Simulation summary

Compound & Space group & System & Method & Remark & Result & lab value \\
\hline
Ti2ZnB2 & P-6m2 & - & Meep, on r²SCAN & - & wire-grid extinction ratio at 365 nm 30.8 dB; wire-grid transmittance at 365 nm 65 % & - \\
CuGeAsSe & R3m & - & Boltzmann equation in r²SCAN+rVV10 & - & share of the lattice thermal conductivity that is tunnelling between modes at 300 K by the Boltzmann equation in r2SCAN 1.00 %; mean width of the phonons, as a share of their frequency, at 300 K by the Boltzmann equation in r2SCAN 1.50 % & - \\
SrRuO4 & I41/a & - & r2SCAN & - & net magnetic moment 0.0 μB per atom & - \\
RbAuSe & Cmcm & - & r²SCAN+rVV10 & - & density 6.40 g/cm³; energy above competing phases -43 meV/atom; cohesive energy 3.26 eV/atom & - \\
Tm3Ni2Ga9 & Immm & - & r²SCAN, from the optical spectrum & - & plasma energy of the free electrons 4.13 eV & - \\
ScW2 & Fd-3m & (111) surface & r2SCAN & - & work function 3.0 eV & - \\
Ag3Hg2In3Te8 & P-4 & - & r²SCAN+rVV10 & - & shear modulus 13 GPa; Young's modulus 37 GPa & - \\
Zr2CuSb3 & P-4m2 & - & the Boltzmann equation for a metal (r²SCAN, scaled by Ziman's formula, with PBEsol's spin-orbit correction) & - & phonon-limited resistivity at 77 K by Ziman's formula in r2SCAN, with any correction for spin-orbit coupling 7.62 μΩ cm & - \\
K3Hg4F12 & Im-3 & - & G0W0 from r²SCAN & - & narrowing of the bands at the Fermi level by G0W0 from r2SCAN -7 %; occupied bandwidth by G0W0 from r2SCAN 6.60 eV; quasiparticle weight Z at the Fermi level by G0W0 from r2SCAN 0.509 & - \\
t-hafnia & - & - & HSE06 & - & calculated least direct gap 6.44 eV; calculated band gap with spin-orbit coupling 6.37 eV & HfO2 (monoclinic, P21/c): smallest direct gap = 5.61 eV (powder, 300 K, diffuse reflectance); HfO2 (phase not stated): band gap = 5.5 eV \\
Ba2Hf7O16 & R-3 & - & r2SCAN & - & density 9.14 g/cm³; energy above competing phases 46 meV/atom; cohesive energy 7.46 eV/atom & - \\
CaAgSb & Pnma & - & r2SCAN & - & formation energy -0.8 eV per atom & - \\
GaCrTeO6 & P42nm & - & r2SCAN & - & volume 10 Å³ per atom & - \\
layered lithium chromium oxide & - & temperature: 300 & Boltzmann equation in r²SCAN+U & without scattering by spins & mean lattice thermal conductivity in r2SCAN+U at 300 K 15.34 W/(m K); lattice thermal conductivity in its worst direction at 300 K by the Boltzmann equation in r2SCAN+U 5.34 W/(m K); ratio of the best direction's lattice thermal conductivity to the worst's at 300 K by the Boltzmann equation in r2SCAN+U 3.81 & - \\
Ca2Al3Ge & Cm & - & r²SCAN+rVV10 & - & bulk modulus 57 GPa & - \\
Zn2Ge2As3P & C2 & - & G0W0 from r²SCAN (with r²SCAN's spin-orbit coupling added) & - & calculated least direct gap by G0W0 with spin-orbit coupling 1.39 eV; calculated excess of the least direct gap over the band gap by G0W0 with spin-orbit coupling 0.00 eV & - \\
Ca2FeAlO5 & Ima2 & - & r²SCAN+U & without LO-TO splitting & highest zone-center phonon frequency 805 cm⁻¹ & - \\
LuCuO2 & P63/mmc & - & r2SCAN & - & formation energy -2.6 eV per atom & - \\
Nb3Co2Si & Fd-3m & no spin & r2SCAN & - & bulk modulus 213 GPa & - \\
beta-lutetium pyrosilicate & - & element: O & r²SCAN, with a core hole & - & mean O 1s binding energy with a core hole 528.76 eV; range of the O 1s binding energies over the sites 0.86 eV & - \\
Sc2ZrO5 & Cmcm & (110) surface & r2SCAN & - & surface energy 1.0 J/m² & - \\
Cu2GaAlSeS3 & P1 & - & r2SCAN & - & net magnetic moment 0.0 μB per atom & - \\
ordered Zr0.5Ti2.5N2 & C2/m & - & r2SCAN & - & formation energy -1.6 eV per atom & - \\
Sr3Ga4O9 & P-1 & - & r²SCAN0 & - & calculated least direct gap 5.84 eV; density 4.76 g/cm³; energy above competing phases -9 meV/atom & - \\
hexagonal perovskite Ba5Ta4O15 & - & (0001) surface & r²SCAN+rVV10 & - & surface energy 0.9 J/m² & - \\
TiV2O4 & Fd-3m & - & r²SCAN+U & - & bulk modulus 181 GPa & - \\
SrAg2Bi2 & P4/nmm & - & r2SCAN & - & spin polarisation of the current, negative for the minority spin 0.00 %; lowest plasma frequency of any direction 1.56 eV; highest plasma frequency of any direction 4.97 eV; resistivity times mean free path 26.1 10⁻¹⁶ Ω m²; resistivity times mean free path, along the best axis 18.5 10⁻¹⁶ Ω m²; resistivity times mean free path, along the worst axis 150.2 10⁻¹⁶ Ω m² & - \\
La2PtO4 & I4/mmm & (105) surface & r2SCAN & - & surface energy 0.9 J/m² & - \\
calcium ferrate(VI) & I41/a & - & r2SCAN & without scattering by spins & lattice thermal conductivity along a at 300 K by the Boltzmann equation in r2SCAN 3.56 W/(m K); lattice thermal conductivity along b at 300 K by the Boltzmann equation in r2SCAN 3.56 W/(m K); lattice thermal conductivity along c at 300 K by the Boltzmann equation in r2SCAN 2.22 W/(m K); mean lattice thermal conductivity with one isotope of each element at 300 K by the Boltzmann equation in r2SCAN 3.13 W/(m K); lattice thermal conductivity in its best direction at 300 K by the Boltzmann equation in r2SCAN 3.56 W/(m K) & - \\
Sr2FeUO6 & P21/c & - & r²SCAN+U & - & calculated band gap 0.6 eV & - \\
mitrofanovite Pt3Te4 & - & - & the bands' velocities (r²SCAN, with PBEsol's spin-orbit correction) & - & plasma energy in r2SCAN, with any correction for spin-orbit coupling 3.77 eV & - \\
ScInTe3 & R3m & - & HSE06 & - & volume 34 Å³ per atom & - \\